Calculated properties

PtMn2In6O8 in Fm-3m, No. 225 was studied in DFT (r2SCAN), where its net magnetic moment μ equals 0.00 μB/atom.
cubic perovskite PbRbBr3 was studied in DFT (LDA) (remark: doubtful: it includes the strain energy of another functional's geometry), where its ΔH_f equals -1.43 eV atom⁻¹.
Within DFT-PBEsol, ZrNi3 in Pm-3m (on the lattice of TiNi3) (remark: doubtful: the average over energy may be far from the value at the Fermi level itself, and can even change the other way) is found to have a density of states within about 0.2 eV of the Fermi energy of 0.576 states/eV per atom and a mean Fermi speed of 1.673 10⁵ m/s.
Within DFT-PBEsol, PbSi6C7 in R3m (-1% biaxial strain in the (0001) plane) is found to have a lattice parameter a of 3.131 Å, a lattice constant c of 55.00 Å, a density ρ of 4.904 g/cm³, a ⟨d_NN⟩ of 1.897 Å, a d_min(Si–first shell) of 1.830 Å and a largest Si–ligand distance in the first coordination shell of 1.913 Å.
Within DFT-PBE, InAl3N4 in Pm-3m, No. 221 is found to have a m_e* of 0.35 m_e.
Within DFT-PBEsol, HfPbLi2Se4 in Pmm2, No. 25 is found to have an average volume per atom of 22.8 Å³/atom.
MoWSe4 in P-6m2, No. 187 ((0001)-plane biaxial strain: +3%) was studied in PET-OMat-S+D3(BJ) (machine-learned potential) (remark: without LO-TO splitting), where its highest Γ-point phonon frequency equals 337 cm⁻¹.
Within MACE-MPA-0 (machine-learned potential), TaFeLaKO6 in P4mm, No. 99 (remark: not the ground state; without LO-TO splitting) is found to have a highest Γ-point phonon frequency of 724 cm⁻¹.
Within DFT-PBEsol, Ti2SiO6 in C222, No. 21 is found to have a density ρ of 2.293 g/cm³, a ⟨d_NN⟩ of 1.708 Å, a lattice parameter a of 5.614 Å, a unit-cell parameter b of 9.370 Å, a lattice constant c of 6.053 Å and an average Ti-site bond length (4 nearest neighbors) of 1.805 Å.
SrPBr in I4mm, No. 107 (lattice fixed to that of SrPCl) was studied in revPBE+D3(BJ), where its density of states within about 0.2 eV of the Fermi energy equals 0.144 states/eV per atom.
GeSiC2 in Pmm2, No. 25 was studied in rev-vdW-DF2, where its average volume per atom equals 14.7 Å³/atom.
WTiSi4 in Amm2, No. 38 ((001)-plane biaxial strain: -3.6%) was studied in TPSS, where its average volume per atom equals 13.4 Å³/atom.
Within PET-MAD-S 1.6 (machine-learned potential), TiSiC2 in P3m1, No. 156 (+1% uniaxial deformation along [0001], cell otherwise fixed) is found to have a lowest ω_opt(Γ) (< 0 if imaginary) of 232.1 cm⁻¹.
Al3In5P8 in R3m, No. 160 (ordering with R3m symmetry, 25% of pairs unlike) was studied in DFT-PBEsol, where its directionally averaged hole effective mass (harmonic mean) equals 0.254 m_e.
Zr3HfO8 in P-42m, No. 111 was studied in DFT (r2SCAN), where its m_e* equals 0.87 m_e.
PtIrGeSi in Pm, No. 6 was studied in DFT-PBE, where its density of states within about 0.2 eV of the Fermi energy equals 0.159 states/eV per atom.
In experiments on Nb2O5 (C2/c), the volume is 11.91 Å³/atom (diffraction). Within DFT-PBE, Nb2O5 in P2/m, No. 10 is found to have an average volume per atom of 14.2 Å³/atom.
Within DFT-PBEsol, sinoite (Si2N2O) ((001)-plane biaxial strain: -3%) is found to have a strain energy of 20.18 meV/atom and an average in-plane stress (σ_xx + σ_yy)/2 (tensile > 0) of -8.456 GPa.
Within DFT (r2SCAN), MgCa2SrGe2 in Pmn21, No. 31 is found to have a theoretical lowest direct bandgap of 0.335 eV.
Experiment gives KAsO2 (Pbcm) a volume of 18.03 Å³/atom (diffraction). Within MACE-MPA-0 (machine-learned potential), KAsO2 in Pbcm, No. 57 is found to have an average volume per atom of 19.5 Å³/atom.
Within DFT-PBEsol, Mg3CdZn2S6 in P3m1 is found to have a ΔH_f of -1.06 eV atom⁻¹.
AlGa5In2N8 in P3m1, No. 156 was studied in PBE+D3(BJ), where its theoretical band-gap energy equals 0.54 eV.
Within DFT-PBEsol, HgZnS2 in P3m1 (-1.2% biaxial strain in the (0001) plane) (remark: without LO-TO splitting) is found to have a highest Γ-point phonon frequency of 330 cm⁻¹.
Ga3ScN4 in P-6m2, No. 187 was studied in GW (G0W0@PBE), where its theoretical lowest direct bandgap equals 1.631 eV.